DFT results

We ran HSE06@PBE on Mg3Cd2Zn3O8 (P3m1) and found that its calculated smallest valence-to-conduction band gap at the same k-point is 2.183 eV.

We ran DFT (r2SCAN) on monoclinic In4P3Sb (Cm) and found that its calculated smallest valence-to-conduction band gap at the same k-point is 0.176 eV.

We ran HSE06@PBE on rhombohedral Li7NbO6 (R3) (-1% biaxial strain in the (0001) plane) and found that its calculated smallest valence-to-conduction band gap at the same k-point is 6.141 eV.

We ran DFT (LDA) on orthorhombic niobia (Nb2O5) (Cmmm) and found that its calculated smallest valence-to-conduction band gap at the same k-point is 2.178 eV. Experimentally, Nb2O5 (orthorhombic, Pbam) has a band gap of 3.5 eV.

We ran GW (G0W0@PBE) on KTaO3 (Pm-3m) (-4.5% uniaxial strain along [111], other dimensions held) and found that its calculated smallest valence-to-conduction band gap at the same k-point is 3.934 eV. Experimentally, unstrained KTaO3 (Pm-3m) has a smallest direct gap of 4.15 eV (295 K, spectroscopic ellipsometry).

We ran PBE0 on orthorhombic silver tetrathiophosphate (Ag3PS4) (Pmn21) and found that its calculated smallest valence-to-conduction band gap at the same k-point is 3.009 eV. In experiments on it, the optical gap is 2.43 eV (at room temperature, by diffuse reflectance).

When InAl2P3 (Pmm2) (+3% uniaxial strain along [010]) is calculated with DFT (r2SCAN), the calculated smallest valence-to-conduction band gap at the same k-point is 1.670 eV.

When a two-dimensional (2D) nanosheet of PbSnO2 is calculated with DFT (LDA), the calculated smallest valence-to-conduction band gap at the same k-point is 2.674 eV.

When rock-salt PbTe (Fm-3m) (-2% uniaxial strain along [001]) is calculated with LDA+SOC, the calculated smallest valence-to-conduction band gap at the same k-point is 0.162 eV. As measured, unstrained PbTe (rocksalt, Fm-3m) has a smallest direct gap of 0.32 eV (300 K).

We ran PBE0 on tetragonal ScInN2 (P4/mmm) and found that its calculated smallest valence-to-conduction band gap at the same k-point is 2.442 eV.

We ran hybrid DFT (HSE06) on monoclinic Bi2Sc2Se3Te3 (Cm) (at 3 GPa) and found that its calculated smallest valence-to-conduction band gap at the same k-point is 0.464 eV.

When wurtzite boron nitride is calculated with GW (G0W0@PBE), the calculated smallest valence-to-conduction band gap at the same k-point is 10.28 eV. Measurements on BN (hexagonal (layered), P63/mmc) find a smallest direct gap of 6.42 eV (film, 300 K, photocurrent excitation spectroscopy).

When orthorhombic zirconium orthogermanate (ZrGeO4) (Cmmm) is calculated with GW (G0W0@PBE), the calculated smallest valence-to-conduction band gap at the same k-point is 2.618 eV.

We ran DFT (PBEsol) on monoclinic In2Ga4P5As (Cm) (-2.4% uniaxial strain along [100]) and found that its calculated smallest valence-to-conduction band gap at the same k-point is 0.679 eV.

When Sn2Ge2SeTe3 (Pm) (-0.5% biaxial strain in the (001) plane) is calculated with PBE0@PBE, the calculated smallest valence-to-conduction band gap at the same k-point is 1.479 eV.

We ran GW (G0W0@PBE) on tetragonal LiBeAs (P4/nmm) and found that its calculated smallest valence-to-conduction band gap at the same k-point is 2.099 eV.